Task: estimate the PBEsol result for MnBO3 in #148.
Answer: maximum local spin moment 3.844 Bohr magnetons

Q: What does r²SCAN give for CsNi4F13 in #82?
A: The maximum local spin moment is 2.100 Bohr magnetons.

Task: estimate the r²SCAN result for Ba4MnFeO6 in #9.
Answer: maximum local spin moment 4.260 Bohr magnetons

Q: What does r²SCAN give for NaV8O13 in #1?
A: The maximum local spin moment is 1.810 Bohr magnetons.

Q: What does PBEsol give for Na2MnF6 in #225?
A: The maximum local spin moment is 2.690 Bohr magnetons.

Task: estimate the PBE+U result for Mn4InGaO7 in P63/mmc.
Answer: maximum local spin moment 4.570 Bohr magnetons

Q: What does PBE+U give for TiBiFe2O6 in #146?
A: The maximum local spin moment is 4.104 Bohr magnetons.

Q: What does PBE give for CrCo3C3 in #194?
A: The maximum local spin moment is 1.430 Bohr magnetons.

Task: estimate the PBE result for V2Cr2BP2 in P-62m.
Answer: maximum local spin moment 0.230 Bohr magnetons

Task: estimate the r²SCAN result for Mn2BiCl in P3m1 (at 3 GPa).
Answer: maximum local spin moment 4.193 Bohr magnetons

Task: estimate the PBE+U result for BaLuMn2O6 in #65.
Answer: maximum local spin moment 3.640 Bohr magnetons

Q: What does PBE+U give for manganite (HMnO2) (remark: not the ground state)?
A: The maximum local spin moment is 3.877 Bohr magnetons.

Task: estimate the PBE result for CdCo3O4 in P3m1 (remark: not the ground state).
Answer: maximum local spin moment 2.365 Bohr magnetons

Q: What does HSE06 give for a 2D sheet of CoBr2 (same cell size and shape as CoCl2)?
A: The maximum local spin moment is 2.600 Bohr magnetons.

Q: What does PBE give for FeBr3 in #148 (remark: not the ground state)?
A: The maximum local spin moment is 3.662 Bohr magnetons.
In the lab, it shows an ordered moment of 4.9 μB (single crystal, for Fe, 4.8 K, single-crystal neutron diffraction).

Task: estimate the PBE+U result for Gd2Ni5Si4 in #12.
Answer: maximum local spin moment 6.920 Bohr magnetons

Task: estimate the PBE result for Ti3VO8 in #8 (ε_biax = +0.5% in the (001) plane).
Answer: maximum local spin moment 0.701 Bohr magnetons, E_strained − E_unstrained 0.444 meV per atom and mean biaxial stress (tension positive) 1.261 GPa

Task: estimate the PBEsol result for VSbO2Se2 in #65.
Answer: maximum local spin moment 0.233 Bohr magnetons

Task: estimate the r²SCAN result for SrV2O4 in Cmc21.
Answer: maximum local spin moment 1.870 Bohr magnetons

Task: estimate the vdW-DF-C09 result for La2NiSnO6 in P21/c (spins alternating (001) planes).
Answer: maximum local spin moment 1.521 Bohr magnetons

Task: estimate the LDA result for MnNiCl2I2 in #8 (uniaxially strained by +1.6% along [001]).
Answer: maximum local spin moment 4.363 Bohr magnetons, E_strained − E_unstrained 1.110 meV per atom and uniaxial stress (tension positive) 0.963 GPa

Task: estimate the LDA result for K3NaFeCl6 in #166.
Answer: maximum local spin moment 3.358 Bohr magnetons

Q: What does r²SCAN give for NaLi3Cr2O6 in #13?
A: The maximum local spin moment is 2.160 Bohr magnetons.

Q: What does PBE give for CoPd3Ni2 in #227?
A: The maximum local spin moment is 1.920 Bohr magnetons.